Simulation summary

| compound | symmetry | experiment | functional | result |
|---|---|---|---|---|
| Cu₂Mg₃O₁₄Si₄ | C2/c, #15 | - | DFT (r2SCAN) | valence-band separation Ev1 − Ev2 0.05 eV |
| C₈H₈INO₄S | P1̄, #2 | - | r²SCAN+rVV10 | hole effective mass at 15 degrees from the crystallographic a direction 41 m₀ |
| BBiCaF₁₀ | P2₁/c, #14 | - | DFT (r2SCAN) | G-modulus 14.5 GPa; Young's modulus 37.9 GPa; Poisson coefficient 0.31; crystal density 4.13 g/cc; modulus of hydrostatic compression 29.7 GPa; elastic anisotropy (universal index) 2.3 |
| TaNb2Ge6 | C222 | - | DFT (r2SCAN) | density of states at the Fermi level with spin-orbit coupling 0.43 per eV per atom |
| CsEuI₃ (cesium europium iodide) | P4/mbm, #127 | - | r²SCAN+rVV10 | theoretical direct band gap 1.45 eV; theoretical energy gap including spin-orbit interaction 1.11 eV |
| CuAg₂Au intermetallic | P4/nmm, #129 | - | DFT (r2SCAN) | minimum copper–gold bond distance d_min 2.65 angstrom; minimum copper–silver bond distance d_min 2.68 angstrom; first-neighbor distance r(Ag–Ag) 2.89 angstrom |
| La₂AgAu intermetallic | Pmn2₁, #31 | - | DFT (r2SCAN) | mean Bader charge on lanthanum atoms 1.37 e; mean Bader charge on silver atoms -1.13 e; mean Bader charge on gold atoms -1.61 e |
| ClF₃Tc | Cmmm, #65 | - | r²SCAN+rVV10 | mean atoms-in-molecules (AIM) basin volume for Tc 10.8 Å³; mean atoms-in-molecules (AIM) basin volume for Cl 22.5 Å³; mean atoms-in-molecules (AIM) basin volume for F 15.3 Å³ |
| BaAgZn2 | Pmmn | - | DFT (r2SCAN) | imaginary part of the interband dielectric function at 0.5 eV 71; imaginary part of the interband dielectric function at 0.75 eV 32; imaginary part of the interband dielectric function at 1 eV 23; imaginary part of the interband dielectric function at 1.25 eV 17; imaginary part of the interband dielectric function at 1.5 eV 15; imaginary part of the interband dielectric function at 2 eV 10 |
| O₁₂P₄Sb | P2₁, #4 | - | DFT (r2SCAN) | b-axis hole mass mh,b 2.8 m₀; hole effective mass at 2 degrees from the crystallographic a direction 6.5 m₀; hole effective mass at 2 degrees from the direction perpendicular to the ab plane 20 m₀ |
| LaIrAl intermetallic | Pbcm, #57 | - | DFT (r2SCAN) | average interband ε₂ between 800 and 2500 nm 24 |
| Ba₃Ga₂Sn₇ intermetallic | P2/m, #10 | - | DFT (r2SCAN) | ħω_p 3.94 eV; rms Fermi velocity ⟨v_F²⟩^(1/2) 6.64 ×10⁵ m/s; ρ0λ product 24.0 ×10⁻¹⁶ Ω m²; smallest intraband plasma frequency 1.86 eV; maximum plasma frequency 4.69 eV; best-axis ρλ 17.4 ×10⁻¹⁶ Ω m² |
| Y₅GaSe₅ (yttrium gallium selenide) | C2/m, #12 | - | r²SCAN+rVV10 | imaginary part of the interband dielectric function at 0.5 eV 18; imaginary part of the interband dielectric function at 0.75 eV 14; imaginary part of the interband dielectric function at 1 eV 11; imaginary part of the interband dielectric function at 1.25 eV 9.2; imaginary part of the interband dielectric function at 1.5 eV 6.2; imaginary part of the interband dielectric function at 2 eV 4.4 |
| HfPdCu intermetallic | I4mm, #107 | - | DFT (r2SCAN) | cell volume per atom 15.9 Å³/atom |
| LaInS₃ (lanthanum indium sulfide) | P2₁/m, #11 | - | DFT (r2SCAN) | electron occupation of the 5d subshell per lanthanum atom 1.7; electron occupation of the 4f subshell per lanthanum atom 0.2; centroid of the occupied La 4f PDOS (E_VBM = 0) -1.39 eV; electron occupation of the 5s subshell per indium atom 0.9; centroid of the occupied In 5s PDOS (E_VBM = 0) -6.08 eV; electron occupation of the 5p subshell per indium atom 1.5 |
| potassium Kurrol's salt (KO₃P) | P2₁/c, #14 | - | hybrid DFT (HSE06) | theoretical energy gap 7.02 eV |
| CoRh₄Al₅ intermetallic | P4/mmm, #123 | - | DFT (r2SCAN) | EFG Vzz (Co) -0.64 ×10²¹ V/m²; ηQ(Co) 0.00; magnitude of CQ(Co) 6.53 MHz; highest nuclear quadrupole resonance frequency of cobalt 1.40 MHz |
| CaCuScTeSe2 | Cmcm | - | r²SCAN shifted to the HSE06 gap | theoretical E_onset − Eg 0.18 eV; direct absorption onset at α = 10 μm⁻¹ 2.35 eV; absorption coefficient at 589 nm from direct transitions 3.3 per μm; ideal PCE at 0.5 μm absorber thickness (direct transitions only) 21.4 % |
| MgSc₂VO₆ (magnesium scandium vanadium oxide) | P1, #1 | - | r²SCAN+U shifted to the HSE06 gap | refractive index at 589 nm at 51° to the c axis 2.06; index of refraction at 589 nm along a principal axis tilted 39° from b 2.08; refractive index at 589 nm in a direction 24° from the a axis 2.19 |
| BBr₄Rb | Cmcm, #63 | - | r²SCAN+rVV10 shifted to the HSE06 gap | index of refraction along a at a wavelength of 589 nm 1.74; refractive index along the b axis at 589 nm 1.74; refractive index along the c axis at 589 nm 1.73 |
| Fe₂Ni₈Al intermetallic | C2/m, #12 | - | DFT (r2SCAN) | bulk modulus 199 GPa |
| B1 PbTe | - | refractive index = 5.48 (at 18520 nm), electronic permittivity = 32.8 | r²SCAN+rVV10 shifted to the HSE06 gap | refractive index in the long-wavelength limit 4.70; high-frequency dielectric constant 22.1; refractive index at 589 nm 8.18; direct absorption onset at α = 1 μm⁻¹ 1.37 eV; theoretical E_onset − Eg 0.22 eV; direct absorption onset at α = 10 μm⁻¹ 1.66 eV |
| C₉H₆O₄ | P2₁/c, #14 | - | r²SCAN with spin–orbit coupling | electronic band gap at the r2SCAN+SOC level 2.94 eV |
| La₃Ce₂UN₆ (lanthanum cerium uranium nitride) | C2/m, #12 | - | hybrid DFT (HSE06) | theoretical energy gap 0.00 eV |
| YScCu2Si2 | P-3m1 | - | DFT (r2SCAN) | imaginary part of the interband dielectric function at 0.5 eV 33; imaginary part of the interband dielectric function at 0.75 eV 38; imaginary part of the interband dielectric function at 1 eV 32; imaginary part of the interband dielectric function at 1.25 eV 28; imaginary part of the interband dielectric function at 1.5 eV 23; imaginary part of the interband dielectric function at 2 eV 15 |
| La₅Sn intermetallic | C2/m, #12 | - | DFT (r2SCAN) | unscreened free-electron (Drude) plasma energy 3.47 eV; unscreened plasma energy (minimum over polarisation directions) 3.06 eV; energy of the lowest-lying plasmon 9.95 eV; localized surface plasmon resonance quality factor −ε1/ε2 at 633 nm 0.49; percentage of solar radiation absorbed by an opaque slab 32 %; daylight transmittance of a 10 nm film 22 % |
| Sr₂RhF₈ (strontium rhodium fluoride) | C2/m, #12 | - | hybrid DFT (HSE06) | largest absolute integrated magnetization in any Rh atomic sphere 0.60 Bohr magnetons |
| AgO₅PSn | C2/c, #15 | - | r²SCAN with spin–orbit coupling | energy separation of the spin-split valence bands 0.00 meV; α (VB spin splitting) 0.00 eV Å; magnitude of the conduction-band spin splitting 0.00 meV; CB spin-splitting coefficient α 0.00 eV Å |
| YCoZn intermetallic | C2/m, #12 | - | DFT (r2SCAN) | net spin moment 0.30 μB/atom |
| C₄H₂₆B₁₄N₄O₂₆ | P1̄, #2 | - | r²SCAN+rVV10 | theoretical energy gap 6.31 eV |
| As₂AuLa₂O | C2/m, #12 | - | DFT (r2SCAN) | first-order pressure coefficient of the electronic gap -4.4 meV/GPa; theoretical volume deformation potential of the band gap aV 0.34 eV; theoretical dE_g^dir/d ln V 0.64 eV; modulus of hydrostatic compression 77.2 GPa |
| Ag₅PTe₆ | C2/m, #12 | - | r²SCAN+rVV10 | unscreened free-electron (Drude) plasma energy 4.09 eV; unscreened plasma energy (minimum over polarisation directions) 3.88 eV; energy of the lowest-lying plasmon 15.17 eV; localized surface plasmon resonance quality factor −ε1/ε2 at 633 nm 0.10; percentage of solar radiation absorbed by an opaque slab 36 %; daylight transmittance of a 10 nm film 25 % |